DFT results

We ran DFT-HSE06 on the (111) surface of Rb2ReCl6 in Fm-3m (11.5 Å film) (remark: not the ground state) and found that its largest spin moment on one atom is 2.116 μB.

We ran HISS on the trigonal Fe₂Co₂PtNi(112̄0) surface in No. 164 (slab thickness = 8.1 Å) and found that its largest spin moment on one atom is 3.499 μB.

When a free-standing 2D crystal of monoclinic MoTlOI₄ in No. 5 (1 monolayer) is calculated with HISS (remark: not the ground state), the largest spin moment on one atom is 0.540 μB.

We ran HLE16 on the monoclinic Tl₂ReCl₂Br₄(001) surface in No. 12 (slab thickness = 5.9 Å) (remark: not the ground state) and found that its largest spin moment on one atom is 2.541 μB.

We ran DFT-HSE06 on tetragonal CuC₄N₆ in No. 136 and found that its largest spin moment on one atom is 0.769 μB and its median energy of the optical transitions is 9.459 eV. Experiment gives CuC4N6 (Pnnm) an ordered moment of 1.05 μB (powder, for Cu).

We ran DFT-r2SCAN on the M-type TbTaO₄(010) surface (slab thickness = 5.5 Å) (remark: doubtful: the cell isn't fully relaxed) and found that its largest spin moment on one atom is 5.862 μB.

We ran DFT-HSE06 on the rhombohedral CuAlF₆(112̄0) surface in No. 148 (slab thickness = 7.3 Å) and found that its largest spin moment on one atom is 1.267 μB.

When a rhenium dopant on a tin site in rhombohedral CaSnO3 in No. 148 (1 out of 8) is calculated with DFT-r2SCAN (remark: doubtful), the largest spin moment on one atom is 1.735 μB.